Calculated properties

Task: estimate the r2SCAN result for the (112) facet of Ga2SbP in P-4m2, no. 115.
Answer: surface energy 0.59 J/m2

Task: estimate the r2SCAN result for CaGa2Sb2 in R-3m, no. 166.
Answer: shear modulus 31 GPa and Young's modulus 76 GPa

Task: estimate the HSE06+D3 result for NaNdTi2O6 in Pmn21, no. 31.
Answer: density 5.44 g/cm³ and energy above competing phases 15 meV/atom

Task: estimate the r2SCAN+rVV10 result for BaMg2Ga2N4 in P4/m, no. 83.
Answer: shear modulus 79 GPa and Young's modulus 198 GPa

Task: estimate the HSE06 result for Ca2Cu2HfS5 in C2/m, no. 12.
Answer: volume 19.6 Å³/atom

Task: estimate the r2SCAN+rVV10 result for rock salt YN in Fm-3m, no. 225.
Answer: energy of formation -2.04 eV/atom
As measured, it has a formation enthalpy of -71.5 kcal/mol (fcc, 298 K).

Task: estimate the HSE06 result for Sm2C2Te in C2/c, no. 15.
Answer: density 7.04 g/cm³ and energy above competing phases -43 meV/atom

Q: What does r2SCAN+rVV10 give for the (001) surface of MgHg3Te4 in I-42m (remark: may be polar)?
A: The surface energy is 1.05 J/m2.

Q: What does r2SCAN+rVV10 give for LuCl3 in P63/mmc, no. 194?
A: The volume is 30.7 Å³/atom.

Task: estimate the r2SCAN result for Ce3Mn4Si4 in Immm, no. 71.
Answer: density 5.97 g/cm³, energy above competing phases 35 meV/atom, cohesive energy 4.52 eV/atom and states at Fermi level 0.95 per eV per atom

Task: estimate the DD-RSH-CAM with spin-orbit coupling result for La2MgO2Se2 in Ibam, no. 72.
Answer: calculated band gap 4.44 eV

Task: estimate the r2SCAN result for BeHgGe2As4 in I-4, no. 82.
Answer: volume 22.4 Å³/atom

Task: estimate the r2SCAN result for the (20-21) facet of alpha-Y.
Answer: surface energy 1.05 J/m2

Q: What does r2SCAN give for ScRuSn in I4/mmm, no. 139?
A: The bulk modulus is 93 GPa.

Task: estimate the r2SCAN result for HfGe in Pnma.
Answer: density 11.49 g/cm³, cohesive energy 5.81 eV/atom and states at Fermi level 0.169 per eV per atom

Task: estimate the HSE06 result for Zn3Al2S6 in C2.
Answer: net moment 0.00 μB/atom

Task: estimate the r2SCAN result for the (112) facet of Pd12AgBi3 in P4/mmm, no. 123.
Answer: surface energy 1.19 J/m2

Q: What does r2SCAN give for BaAg2SnS4 in I222, no. 23?
A: The volume is 25.4 Å³/atom.
Experiment gives it a volume of 24.78 Å³/atom (diffraction).

Q: What does HSE06 give for Ba3SrTa2O9 in P-3m1?
A: The net moment is 0.00 μB/atom.

Q: What does r2SCAN+rVV10 give for the (001) surface of Y5CuTe4 in I4/m?
A: The work function is 3.31 eV.

Task: estimate the r2SCAN result for GdHg in Pm-3m.
Answer: shear modulus 25 GPa and Young's modulus 67 GPa

Q: What does r2SCAN+rVV10 give for the neutral indium vacancy (VIn) in Pt3In2Bi in Cmcm, no. 63?
A: The change of the net moment by a vacancy is 0.00 μB.

Task: estimate the r2SCAN result for Nb36GaSi23 in Pmm2, no. 25.
Answer: bulk modulus 202 GPa

Task: estimate the r2SCAN+rVV10 result for the (110) surface of Zr3Zn3O in Fd-3m.
Answer: surface energy 1.92 J/m2